Computed values

| Crystal | Symmetry | Case | Functional | Volume [Å³/atom] | observed |
|---|---|---|---|---|---|
| w-boron nitride | P6_3mc | at 5 gigapascals | r2SCAN | 6 | BN (F-43m) at ambient pressure: volume = 5.91 Å³/atom (diffraction) |
| alpha-germanium(II) telluride | - | +3% biaxial strain parallel to (11-20) | PBEsol | 27 | unstrained GeTe (Fm-3m): volume = 26.81 Å³/atom (diffraction) |
| AgAl | P-3m1 | - | PBEsol | 16 | AgAl (R-3m): volume = 17.18 Å³/atom (diffraction) |
| rock-salt barium monosulfide | - | -1.5% biaxial strain parallel to (111) | PET-OMat-S (machine-learned potential) | 33 | unstrained BaS (Fm-3m): volume = 32.58 Å³/atom (diffraction) |
| MgSnP | P4/nmm | - | PBEsol | 22 | - |
| HfWN | P3m1 | - | MACE-MPA-0 (machine-learned potential) | 14 | - |
| β-cristobalite silicon(IV) oxide | I-42d | - | non-SCC DFTB (tight binding) | 14 | SiO2 (P3221): volume = 12.56 Å³/atom (diffraction) |
| AlB2-type MgB2 | P6/mmm | -0.8% biaxial strain in the (11-20) plane | PBEsol | 9 | unstrained MgB2 (P6/mmm): volume = 9.68 Å³/atom (diffraction) |
| zinc-blende ZnS | - | uniaxial strain ε = +2% along [110] | r2SCAN | 20 | unstrained ZnS (F-43m): volume = 19.78 Å³/atom (diffraction) |
| L1₁-ordered PtCu | - | - | MEAM (force field) | 14 | - |
| zinc-blende GaP | F-43m | at 0.5 GPa | PBEsol | 20 | GaP (F-43m) at ambient pressure: volume = 20.24 Å³/atom (diffraction) |
| Na7LiSe4 | P-43m | - | PBEsol | 25 | - |
| GaAlP2 | P3m1 | -1% biaxial strain in the (0001) plane | rev-vdW-DF2 | 20 | - |
| MgCdSe2 | P-4m2 | - | LDA | 26 | - |
| B1 burnt lime | - | - | PET-MAD-S 1.6 (machine-learned potential) | 14 | volume = 13.91 Å³/atom (diffraction) |
| wurtzite zinc monoxide | P6_3mc | +1.6% biaxial strain parallel to (0001) | WC | 12 | unstrained ZnO (P63mc): volume = 11.90 Å³/atom (293 K, diffraction) |
| ZrMo | Pm-3m | - | r2SCAN | 19 | - |
| AlBNAs | R3m | -1% uniaxial strain along [0001] | PBE+rVV10L | 12 | - |
| LiO3Br | R3m | - | PBE+D3 | 16 | - |
| Zr2N2S | P-3m1 | - | PBE | 15 | volume = 14.43 Å³/atom (diffraction) |
| B2 ZrRu | - | - | PBEsol | 17 | volume = 17.21 Å³/atom (diffraction) |
| wurtzite SiGe | - | +3.6% biaxial strain parallel to (0001) | Tersoff (force field) | 23 | - |
| CaC2-I | I4/mmm | - | r2SCAN | 16 | CaC2 (P-1): volume = 16.32 Å³/atom (diffraction) |
| InAl2P2As | I-4m2 | - | GFN1-xTB (tight binding) | 23 | - |
| Nb3Ag | Pm-3m | - | PBE+SOC | 18 | - |
| AgAl3 | I4/mmm | - | PBEsol | 16 | - |
| TaW2 | I4/mmm | - | PBEsol | 16 | - |
| hexagonal close-packed metallic silver | - | uniaxial strain ε = +3% along [1-100] | revPBE | 18 | unstrained Ag (P63/mmc): volume = 17.81 Å³/atom (diffraction) |
| NaMgAs | P4/nmm | - | PBEsol | 23 | volume = 23.18 Å³/atom (diffraction) |
| rock-salt titanium(IV) carbide | Fm-3m | -0.8% biaxial strain parallel to (001) | MEAM (force field) | 11 | unstrained TiC (Fm-3m): volume = 10.13 Å³/atom (diffraction) |
| ScAuGe | P6_3mc | +0.5% biaxial strain parallel to (0001) | PBE | 19 | unstrained ScAuGe (P63mc): volume = 18.34 Å³/atom (diffraction) |
| NbVN2 | P-6m2 | - | PBE | 10 | - |